* In(OH)3 in R-3: revPBE+D3 volume 9.2 Å³/atom
* FeSi2 in Cmce: revPBE+D3 volume 11.9 Å³/atom; vs expt.: volume 12.54 Å³/atom (diffraction)
* Cr2GeC MAX phase in P6_3/mmc, no. 194: LDA volume 10.6 Å³/atom
* hcp Gd: PBE volume 32.9 Å³/atom; vs expt.: volume 33.10 Å³/atom (diffraction)
* Ti2GeC MAX phase in P6_3/mmc, no. 194: rev-vdW-DF2 volume 13.2 Å³/atom
* galaxite (MnAl2O4): BLYP volume 10.3 Å³/atom
* Cs2ZnSn3Se8 in P212121: HSE06+D3 volume 30.9 Å³/atom; vs expt.: volume 32.44 Å³/atom (293 K, diffraction)
* Hg3AsS4Br in P63mc: HSE06 volume 27.4 Å³/atom
* Bi3(TeO6)(BO3) in P6_3, no. 173: HSE06 volume 14.2 Å³/atom; vs expt.: volume 13.97 Å³/atom (293 K, diffraction)
* BiSbTeSe2 in R3m: r2SCAN+D4 volume 30.2 Å³/atom
* LaSbS2Br2 in P21/c: revPBE (remark: it relaxed far from the starting structure) volume 38.2 Å³/atom; vs expt.: volume 28.48 Å³/atom (diffraction)
* SbTeI in C2/m: OFR2 volume 35.2 Å³/atom; vs expt.: volume 34.63 Å³/atom (diffraction)
* Sc3CrO6 in R-3: PBEsol volume 11.2 Å³/atom
* tetragonal TlInSe2 in I4/mcm: revPBE volume 31.7 Å³/atom; vs expt.: volume 27.77 Å³/atom (diffraction)
* NaInSe2 in R-3m: r2SCANh volume 23.9 Å³/atom; vs expt.: volume 23.79 Å³/atom (diffraction)
* bcc W: vdW-DF3-opt2 volume 15.9 Å³/atom; vs expt.: volume 15.85 Å³/atom (diffraction)